Crystal; Space group; Theory; Result; experiment
C8H6AgN3O2; P21/c; r²SCAN+rVV10; "field gradient Vzz (Ag) -19.0 ×10²¹ V/m²; field gradient's asymmetry (Ag) 0.43"; -
(NH4)2Fe(SO4)2·6H2O; P21/c; r²SCAN+U+rVV10; volume 8.5 Å³ per atom; volume = 8.80 Å³/atom (diffraction)
La6Ir3In; P21/m; r2SCAN meta-GGA; "states at the Fermi level per eV per atom of its element (La 5d) 0.65; states at the Fermi level per eV per atom of its element (La 4f) 0.061; states at the Fermi level per eV per atom of its element (Ir 5d) 0.095; states at the Fermi level per eV per atom of its element (In 5s) 0.022; states at the Fermi level per eV per atom of its element (In 5p) 0.65"; -
ScRuIrIn; Pmmm; r2SCAN meta-GGA; "absorption of a small sphere in water (400 to 700 nm) 12 μm²/μm³; absorption of a small sphere in water (700 to 1350 nm) 7.6 μm²/μm³"; -